Calculated properties

1. hexagonal magnesium diboride: PET-OMAD-S (machine-learned potential) V/N 9.5 Å^3/atom [expt.: volume = 9.68 Å³/atom (diffraction)]
2. TaNbCN [#156]: DFT-PBE V/N 11.2 Å^3/atom
3. WTaSe2Te2 [#156]: PBE+D3(BJ) ΔHf -0.40 eV atom⁻¹
4. cobalt aluminum oxide spinel: rSCAN net magnetic moment μ 0.00 μB per atom